tetragonal CHN in I4mm; LDA (remark: doubtful: it relaxed to a cell whose proportions differ from the given one's by over 8%); mean atomic volume 11 Å³ per atom
Mg₃Nb₆O₁₁ in P3̄m1, biaxially strained by +0.75% in the (101̄0) plane; HSE06; mean atomic volume 12 Å³ per atom; vs observed: unstrained Mg3Nb6O11 (P-3m1): volume = 11.80 Å³/atom (diffraction)
Co₂CuAl in P4/mmm; EAM (force field); mean atomic volume 13 Å³ per atom
AuGe₄ in Ccce, biaxially strained by -1.2% in the (010) plane; mBEEF; mean atomic volume 19 Å³ per atom
Sr₃GeS in Pm3̄m; CAM-B3LYP; mean atomic volume 35 Å³ per atom
C₁₄H₁₈Br₂N₂Pd in P1̄, at 2 GPa; rVV10; mean atomic volume 9 Å³ per atom; vs observed: C14H18Br2N2Pd (P-1) at ambient pressure: volume = 10.39 Å³/atom (100 K, diffraction)
K2AlGaSe4 in C2, C2 order with 33% unlike pairs; r2SCAN; mean atomic volume 30 Å³ per atom
YRu₃Si₂ in P6/mmm, biaxially strained by -2% in the (101̄0) plane; r2SCAN; mean atomic volume 16 Å³ per atom
Cs₂LiRhF₆ in Fm3̄m; SG4; mean atomic volume 16 Å³ per atom
D022 VPt₃, -3% uniaxial deformation along [001]; SevenNet-0 (machine-learned potential); mean atomic volume 15 Å³ per atom; vs observed: unstrained VPt3 (I4/mmm): volume = 14.58 Å³/atom (diffraction)
IrPt4Ni3Si4 in Pm; SevenNet-0 (machine-learned potential); mean atomic volume 13 Å³ per atom
Cd₄HgO₅ in C2/m; r2SCAN; mean atomic volume 13 Å³ per atom
CsMg₃ZnBiAs₂ in Pmm2; PBEsol; mean atomic volume 28 Å³ per atom
Rb₂CuAuCl₂Br₄ in I4/mmm, at 1 GPa; SevenNet-l3i5 (machine-learned potential); mean atomic volume 30 Å³ per atom
W₂SO₅ in P4mm; PET-OMat-S (machine-learned potential); mean atomic volume 20 Å³ per atom
chalcopyrite AgAlSe₂, biaxially strained by -0.5% in the (001) plane; SevenNet-l3i5 (machine-learned potential); mean atomic volume 25 Å³ per atom; vs observed: unstrained AgAlSe2 (I-42d): volume = 23.83 Å³/atom (diffraction)
CaYPd₂As₂ in P3̄m1; PET-OMat-S (machine-learned potential); mean atomic volume 21 Å³ per atom
Sr3Ga2Cu2O5Se2 in I4/mmm, +0.5% uniaxial strain along [100]; SevenNet-l3i5 (machine-learned potential); mean atomic volume 16 Å³ per atom
HfTi₃Se₈ in C2/m, at 1 GPa; r2SCAN; mean atomic volume 22 Å³ per atom
Sn2HgSeTe2 in I4/mmm; r2SCAN; mean atomic volume 30 Å³ per atom
CaYB₂S₆ in R3̄, at 1.5 GPa; CHGNet 0.3.0 (machine-learned potential); mean atomic volume 22 Å³ per atom
Xe in P6₃/mmc, at 4 GPa; HSE06+D3; mean atomic volume 43 Å³ per atom
TaAg8 in I4/mmm; LDA; mean atomic volume 16 Å³ per atom
C7H3ClN2O2 in P-1; PET-MAD-S 1.6+D3(BJ) (machine-learned potential); mean atomic volume 12 Å³ per atom; vs observed: volume = 12.91 Å³/atom (294 K, diffraction)
Hf4Ru5Zn in P4/mmm, at 15 GPa; PBEsol; mean atomic volume 15 Å³ per atom
Zn₂MoO₅ in C2; r2SCAN; mean atomic volume 12 Å³ per atom
ScRhInAl₄ in P4/mmm; PET-OMat-S (machine-learned potential); mean atomic volume 18 Å³ per atom
Pb₅H₁₀N₂Te₂ in C2/c, at 6 GPa; r2SCAN+rVV10+SOC; mean atomic volume 15 Å³ per atom
Au₅Cd in P6̄2m; OFR2; mean atomic volume 17 Å³ per atom
Nb₃W₆Ta₂Mo in Immm, at 1.5 GPa; r2SCAN; mean atomic volume 16 Å³ per atom
TeOI₂ in P2₁/c, at 1 GPa; rev-vdW-DF2; mean atomic volume 30 Å³ per atom
MgHfTe2 in P63/mmc; PET-OMat-S (machine-learned potential); mean atomic volume 25 Å³ per atom